| Formula | Space group | Case | Functional | Average volume per atom [Å3/atom] | observed |
|---|---|---|---|---|---|
| TaNbWS$_6$ | Cm, no. 8 | - | rev-vdW-DF2 | 19 | - |
| hexagonal tungsten monocarbide | - | uniaxial strain ε = -1.5% along [11$\bar{2}$0] | r2SCAN | 10 | unstrained WC (P-6m2): volume = 10.38 Å³/atom (300 K, diffraction) |
| HfFe$_2$Pd$_9$ | P4/mmm, no. 123 | -1% (110) biaxial strain | PET-OMat-S (machine-learned potential) | 15 | - |
| Ni5Cu | P4/mmm | - | EAM (force field) | 11 | - |
| NiSn8 | P-62m | - | SG4 | 24 | - |
| hcp Fe | P63/mmc | - | PBEsol | 10 | Fe (Im-3m): volume = 11.64 Å³/atom (10 K, diffraction) |
| RbAuS2O8 | P-1 | - | r2SCAN | 15 | volume = 14.54 Å³/atom (diffraction) |
| CaSn$_2$Te$_3$ | P$\bar{3}$m1, no. 164 | - | PET-OMat-S (machine-learned potential) | 33 | - |
| Zn$_4$CdS$_3$Se$_2$ | R3m, no. 160 | - | r2SCAN | 18 | - |
| Y$_4$SnTe$_4$ | C2/m, no. 12 | - | r2SCAN | 33 | - |
| YCuTe$_2$ | P$\bar{3}$m1, no. 164 | - | AM05+U | 25 | - |
| Sc2AsSb | R-3m | +0.75% biaxial strain in the (10-10) plane | r2SCAN | 23 | - |